Simulation summary

formula, symmetry, case, functional, remark, result, experimental value
α-SnO, "P4/nmm, no. 129", "F_O center, site fraction 1/16", rVV10, -, substitution energy -0.06 eV, -
Zr2VCoH6, Amm2, -, DFT-r2SCAN, -, net magnetic moment μ 0.22 μB per atom, -
alpha-V₂O₅, -, -, DFT-PBE, -, calculated VBM–CBM gap 1.80 eV, band gap 2.23 eV
cubic BaF2, Fm-3m, "neutral F vacancy, 24-atom cell", DFT-PBEsol, -, maximum spin magnetic moment on a single atom 0.026 Bohr magnetons, -
Ga₂AlSb₃, "P3m1, no. 156", "(11-20) face, film thickness 8.8 Å", SCAN, -, VBM depth below vacuum 4.79 eV, -
TiSSe, -, two-dimensional (2D) nanosheet, DFT-PBE, doubtful, electron work function 5.37 eV, -
ScNi₄N₅, "P4/mmm, no. 123", -, DFT-PBEsol, -, net magnetic moment μ 0.02 μB per atom, -
In2SbAs, P-4m2, "(100) surface, 6.8 Å film", DFT-PBE, -, VBM depth below vacuum 4.64 eV, -
ordered chalcopyrite ZnSnP₂, -, -, DFT-PBEsol, -, cell parameter a 5.621 Å; lattice parameter c 11.28 Å; density ρ 4.586 g/cc; mean nearest-neighbor separation 2.400 Å; shortest interatomic distance d_min 2.361 Å, "a = 5.65, c = 11.3 Å, density 4.53 g/cm³ (chalcopyrite, from lattice constants)"
BiSbI₆, "R3, no. 146", -, DFT (LDA), -, calculated VBM–CBM gap 2.03 eV, -
CuAl₆, "C2/m, no. 12", "neutral Cu_Al center (site 3 of 3), supercell of 35 atoms", DFT-PBE, -, average DOS within approximately ±0.4 eV of the Fermi level 0.392 states/eV per atom, -
GeBi₂Te₄, "R-3m, no. 166", "Pb_Bi center, site fraction 1/8", rev-vdW-DF2, -, cell parameter a 4.345 Å; lattice parameter c 41.43 Å; average nearest-neighbor distance at the 6-coordinate dopant site 3.213 Å; relative change in mean atomic volume -0.730 %, -
ordered NbS₀.₅Se₁.₅, "P3m1, no. 156", "neutral v_Se center (site 1 of 3), supercell of 24 atoms", PBE+D3(BJ), doubtful, average DOS within approximately ±0.4 eV of the Fermi level 0.564 states/eV per atom, -
TiN, -, -, DFT (LDA), -, atomic volume 9.1 A^3/atom, volume 9.49 Å³/atom (diffraction)
ordered MgI₁.₂₅Br₀.₇₅, "Cm, no. 8", "two-dimensional (2D) nanosheet, 2 ML", HSE06@PBE, -, electron affinity 2.35 eV, -
ordered ZrGe₀.₅Si₀.₅O₄, "I-4, no. 82", "Hf_Zr center (site 1 of 2), site fraction 1/8", DFT-PBE, doubtful, substitution energy -0.04 eV, -